{"formula": "KSrSb", "sg": "Pnma", "case": "interstitial H", "xc": "the study of a defect (r2SCAN+rVV10, against HSE06's band edges)", "defect formation energy at mid-gap under the most favorable growth conditions [eV]": 1.43}
{"formula": "BaRuGe3", "sg": "No. 107", "xc": "r²SCAN", "net magnetization [μ_B/atom]": 0.00}
{"formula": "TiAsTe", "sg": "No. 71", "xc": "r2SCAN+rVV10", "formation energy from the elements [eV atom⁻¹]": -0.79}
{"formula": "SrIF", "sg": "P4/nmm", "xc": "HSE06", "calculated bandgap [eV]": 5.49}
{"formula": "SnO (dopant: Tl, doping density: 10^18.3/cm³, growth: 550 °C at anion share 1)", "xc": "r2SCAN", "remark": "an upper limit", "log10 of the number of compensating elementary charges per cm³": 12}
{"formula": "CuTe2I", "sg": "No. 14", "case": "hydrogen interstitial", "xc": "the study of a defect (r2SCAN+rVV10, against HSE06's band edges)", "defect formation energy at mid-gap under the most favorable growth conditions [eV]": 1.62}
{"formula": "CaMgSn2O6", "sg": "No. 146", "xc": "r²SCAN", "cell volume per atom [A^3/atom]": 12.0}
{"formula": "KBF4", "sg": "F-43m", "xc": "r²SCAN", "cell volume per atom [A^3/atom]": 15.4, "lab value": "KBF4 (Pnma): volume 13.90 Å³/atom (diffraction)"}